Compound; Symmetry; System; Method; Result; expt.
trigonal Lu2In4O9; P-3c1, no. 165; -; r2SCAN, averaged at 300 K; mean hole effective mass mh* 6.97 m_e; -
orthorhombic SnICl; Pnma, no. 62; -; r2SCAN+rVV10; "density ρ 4.93 g/cm3; E_coh per atom 2.97 eV/atom"; -
cubic In7GeIrO8; F-43m, no. 216; temperature: 300; Boltzmann equation in PET-MAD, on a structure that the potential relaxed and DFT didn't; "fractional contribution of the wave-like channel to κph at T = 300 K from the BTE using a machine-learning potential (MLP) 5 %; 4-phonon scattering normalised by total scattering for heat-transporting modes at 300 K (phonon Boltzmann equation, MLFF) 9 %; phonon mean free path at 50% cumulative lattice thermal conductivity at 300 K (BTE, machine-learning potential) 93.8 nm"; -
AlB2-type hafnium diboride; P6/mmm, no. 191; -; DFT (r2SCAN); atomic volume 9.9 Å3/atom; volume = 9.90 Å³/atom (diffraction)
trigonal Pb2GeBr6; P31m, no. 157; -; r2SCAN+rVV10; total magnetic moment per atom 0.00 Bohr magnetons per atom; -
rhombohedral Zr2N2ICl; R-3m, no. 166; -; r2SCAN+rVV10; CBM effective mass 0.84 m_e; -
monoclinic TiS3 (titanium trisulfide); P21/m, no. 11; -; r2SCAN+rVV10; total magnetic moment per atom 0.00 Bohr magnetons per atom; -
monoclinic LiLa2O2(PO4); C2, no. 5; -; r2SCAN+rVV10; atomic volume 13.3 Å3/atom; -